DFT results

At the EAM (force field) level, Co2PtNi (Pmmm) shows a minimum optical phonon frequency ω_min at the Γ point (imaginary modes negative) of 99.28 cm-1.
At the AM05 level, AuIn2Sb2 (C2/c) shows a DOS within ~0.2 eV of EF of 0.382 states/eV per atom.
At the EAM (force field) level, CoAuCu (P3m1) (at 7.5 GPa) shows an average volume per atom of 13 A^3/atom.
According to Stillinger-Weber (force field), Hg4STe3 (Pmm2) has a shear modulus (VRH average) of 15.09 GPa, a VRH Young's modulus of 40.92 GPa, a Poisson's ratio (Hill) of 0.356, a longitudinal wave speed cL in a polycrystal of 2.889 km/s, a shear sound speed (polycrystalline) of 1.366 km/s and a θD from the mean sound velocity of 145.3 K.
At the PBEsol level, YLuTa2O8 (C2) shows a calculated bandgap energy of 3.9 eV.
At the PBE level, Mg4Zn3O7 (R3m) ((0001) biaxial strain, ε = +1%) shows an average volume per atom of 10 A^3/atom.
According to PBE+D3, ZnAl6SiN8 (Pm) has a calculated bandgap energy of 3.5 eV.
At the LDA level, Ti4TaW3C4 (Cm) ((001) biaxial strain, ε = +3%) shows a DOS within ~0.4 eV of EF of 0.664 states/eV per atom.
At the r2SCAN level, Hf5C3Sn2 (C2/m) (at 3 GPa) shows a DOS within ~0.2 eV of EF of 0.236 states/eV per atom.
At the GFN1-xTB (tight binding) level, Si3C (P3m1) (at 6 GPa) (remark: doubtful: it relaxed to a cell whose proportions differ from the given one's by over 8%) shows an average volume per atom of 16 A^3/atom.
According to PBE+D3(BJ), SnReS4 (P-6m2) (uniaxial ε_[1-100] = +3%, ε⊥ = 0) has a DOS within ~0.2 eV of EF of 0.340 states/eV per atom, a strain energy per atom of 7.321 meV atom⁻¹ and a uniaxial stress σ (positive in tension) of 4.349 GPa.
At the PET-OMat-S (machine-learned potential) level, Ta2NbCN2 (Pm) ((100) biaxial strain, ε = +3%) shows an average volume per atom of 12 A^3/atom.
According to LDA, Sr2HfSnO6 (I4/m) (+2% uniaxial strain along [110], other dimensions held) (remark: without LO-TO splitting) has a top zone-centre optical mode of 796 cm-1.
At the MACE-MPA-0 (machine-learned potential) level, PbGe3S2Se2 (Imm2) shows an average volume per atom of 25 A^3/atom.
At the LDA level, rocksalt tin antimonide shows a calculated bandgap energy of 0.0 eV. When SnSb (alloy, R-3m) is measured, the band gap is 0 eV (metallic, no gap).
According to PBEsol, an ultrathin sheet of AlB3N2P2 (biaxial strain ε∥ = +1.5%) has a strain energy per atom of 5.665 meV atom⁻¹ and a mean normal membrane stress (tension positive) of 3.246 N/m.